Si2CGe [P3m1], (11-20) surface, 3.5 Å film | DFT (PBE) | surface energy 0.30 J/m²
tantalum disilicide [No. 151], neutral interstitial hydrogen (Hᵢ), 27-atom supercell | DFT (PBEsol) | density of states within about 0.4 eV of the Fermi level 0.296 states/eV per atom
In₃GaSe₄ [No. 6] | PET-OMat-S+D3(BJ) (machine-learned potential) | volume 28.0 Å³ per atom
TiCrN₂(110) [No. 123], 8.4-Å-thick slab | DFT (PBE) | work function 3.39 eV
MoSeTe [No. 164], neutral selenium vacancy (V_Se), (0001) biaxial strain ε = +1.2% (indexed on the ordered crystal's axes), 24 atoms per cell, elemental reference states | rev-vdW-DF2 | defect formation energy 3.39 eV
ZrTi₂N₃(010) [No. 71], 8.7-Å-thick slab | DFT (PBE) | density of states within about 0.2 eV of the Fermi level 0.477 states/eV per atom
Ti₃Pb, (0001)-oriented film, ca. 10 Å thick | WC | calculated band gap 0.00 eV
In2GaAs2Sb [P3m1] | r2SCAN meta-GGA | density of states within about 0.4 eV of the Fermi level 0.060 states/eV per atom
TiSnSe4 [P2/m] | DFT (PBE) | density of states within about 0.2 eV of the Fermi level 0.290 states/eV per atom
magnesium thiochromite [No. 227] | HSE06 hybrid DFT | calculated widest gap near the Fermi level 2.190 eV | calculated gap between filled and empty levels 2.190 eV | largest spin moment on one atom 2.896 μB
TiGeSi(010) [No. 43], 6.5-Å-thick slab | vdW-DF-cx | work function 4.10 eV
Li2RhPtGa4 [R-3m], Pd substituting for Rh, under +2% of biaxial strain in the (0001) plane ({111} on the underlying cubic axes), 25% Pd | r2SCAN meta-GGA | density of states within about 0.4 eV of the Fermi level 0.292 states/eV per atom
wolframite InTaO4 [P2/c], neutral In vacancy, 24-atom cell | DFT (PBE) | net spin moment of the cell 3 μB | largest spin moment on one atom 0.642 μB
PrOCl [P4/nmm] | SevenNet-0 (machine-learned potential) | volume 19.4 Å³ per atom [expt.: volume = 18.63 Å³/atom (diffraction)]
CsNaAu2 [P4/mmm], (110) surface, 5.6 Å film | DFT (PBE) | ionization potential 3.15 eV
Pt2Mo-type VNi2 [Immm], (001) surface, 15.0 Å film | DFT-LDA | work function 5.23 eV
Sn₂GeSeTe₂(112̄0) [No. 156], 8.7-Å-thick slab | DFT (PBE) | calculated band gap 0.72 eV
HZO(010) [No. 11], 7.2-Å-thick slab | DFT (PBEsol) | electron affinity 2.45 eV
PbBrI [No. 156], two-dimensional structure, N = 2 layers | DFT-LDA (remark: doubtful) | electron affinity 4.53 eV
C49 TiSi2 [Cmcm], (001) surface, 8.8 Å film | r2SCAN meta-GGA (remark: doubtful: it includes the strain energy of another functional's geometry) | surface energy 1.66 J/m²
gamma-Ge3N4 [Fd-3m], S substituting for N, 1 in 16 | DFT-LDA | calculated widest gap near the Fermi level 0.609 eV | calculated gap between filled and empty levels 0.000 eV
fergusonite lutetium tantalate [No. 15], calcium substitutional on lutetium (Ca_Lu), 1 out of 4 | WC (remark: doubtful: the moment doesn't fit the electron count, so bands are partly filled on this k-mesh) | net spin moment of the cell 0.868 μB | largest spin moment on one atom 0.086 μB
Mg₂Sc [No. 194], cadmium substitutional on magnesium (Cd_Mg), 1 out of 16 | r2SCAN meta-GGA | substitution energy -0.32 eV
cubic gallium nitride(110), 11.2-Å-thick slab | HSE06@PBE (remark: doubtful: the step to a band edge, which was taken from another method's bands, may not hold here) | calculated band gap 2.58 eV [expt.: bulk GaN (zincblende, F-43m): band gap = 3.3 eV (0 K, direct)]
NbRh [P4/mmm], (110) surface, 8.0 Å film | DFT (PBEsol) | surface energy 2.79 J/m²
CoMn(101̄0) [No. 166], 4.2-Å-thick slab | DFT (PBE) (remark: doubtful) | density of states within about 0.2 eV of the Fermi level 1.824 states/eV per atom
Pt₂Ni₃ [No. 12] | DFT (PBEsol) | lattice constant a 8.120 Å | lattice constant b 3.686 Å | lattice constant c 5.758 Å | density 15.18 g/cm³ | mean distance to the nearest neighbour 2.535 Å | β of the conventional cell 134.0 °
InPbTe₂(110) [No. 123], 9.5-Å-thick slab | DFT (PBEsol) | surface energy 0.24 J/m²
SrZn2Si2 [Imm2] | DFT (PBE) | density of states within about 0.2 eV of the Fermi level 0.247 states/eV per atom
CdMgS2 [P3m1], (11-20) surface, 8.2 Å film | DFT (PBEsol) | mean distance to the nearest neighbour 2.418 Å | distance between the film's outermost nuclei 6.586 Å | shortest distance between two atoms 2.372 Å
cadmium chloride [No. 166] | rVV10 (remark: doubtful) | hole mass (harmonic mean over directions) 1.351 m_e
YSc₃B₈ [No. 191] | rSCAN | density of states within about 0.4 eV of the Fermi level 0.278 states/eV per atom